{"compound": "Zr2Ti2CoPt", "space_group": "C2/m", "method": "PET-OMat-S (machine-learned potential)", "shear modulus (Hill average) [GPa]": 64.84, "Young's modulus (Hill average) [GPa]": 168.8}
{"compound": "Y2ScInN4", "space_group": "C2/m", "system": "biaxially strained by -1% in the (100) plane", "method": "r2SCAN+rVV10", "calculated band gap [eV]": 1.4}
{"compound": "GeScGaSe4", "space_group": "I-4m2", "system": "in the GeScSbSe4 lattice", "method": "DFT (PBEsol)", "density of states within about 0.2 eV of the Fermi level [states/eV per atom]": 0.357}
{"compound": "Na2Pt", "space_group": "P6_3/mmc", "method": "PET-OMat-S (machine-learned potential)", "volume [Å³/atom]": 22}
{"compound": "ordered Mg0.5Zn0.5O", "space_group": "Pmn2_1", "method": "DFT-LDA", "formation energy [eV/atom]": -2.3}
{"compound": "MnFeCo3Pd3", "space_group": "Pmmm", "system": "+4.5% shear strain between [100] and [001]", "method": "optB88-vdW", "density of states within about 0.2 eV of the Fermi level [states/eV per atom]": 1.183, "spin polarisation near the Fermi level [%]": -13.59, "largest spin moment on one atom [μB]": 2.909}
{"compound": "h-BN", "space_group": "P63/mmc", "method": "DFT-LDA", "bulk modulus [GPa]": 151, "expt.": "bulk modulus 27.4 GPa (hexagonal layered, AA' stacking, 300 K, high-pressure powder XRD in diamond anvil cell)"}
{"compound": "K2SrH2Br2", "space_group": "P4/mmm", "method": "HSE03", "calculated band gap [eV]": 3.8}
{"compound": "NaBeSb", "space_group": "P6_3/mmc", "method": "PBEsol+D3", "remark": "without LO-TO splitting", "highest zone-center phonon [cm-1]": 540}
{"compound": "AlVAs2Br2", "space_group": "I-4m2", "system": "+1% biaxial strain in the (001) plane", "method": "DFT (PBE)", "remark": "doubtful", "calculated band gap [eV]": 0.0}
{"compound": "Sn3SSe5", "system": "two-dimensional crystal", "method": "DFT (PBE)", "remark": "doubtful", "electron affinity [eV]": 5.2}
{"compound": "HfWV2O8", "space_group": "P2", "method": "HSE03", "magnetic moment [μB/atom]": 0.3}
{"compound": "NaLaS2", "space_group": "I41/amd", "system": "started as Fdd2", "method": "PBE+D3(BJ)", "remark": "doubtful: it includes the strain energy of another functional's geometry", "formation energy [eV/atom]": -2.0}
{"compound": "Mg2SiGeO6", "space_group": "Cm", "method": "MACE-MPA-0+D3(BJ) (machine-learned potential)", "volume [Å³/atom]": 10}
{"compound": "Zr3Si3N8", "space_group": "C2", "system": "pressurized to 12 GPa", "method": "PET-OMAD-S+D3(BJ) (machine-learned potential)", "volume [Å³/atom]": 11}
{"compound": "ZrSe2", "space_group": "P4_2/nmc", "method": "HSE06@PBE", "calculated smallest direct gap [eV]": 1.449, "expt.": "ZrSe2 (P-3m1): smallest direct gap 1.61 eV"}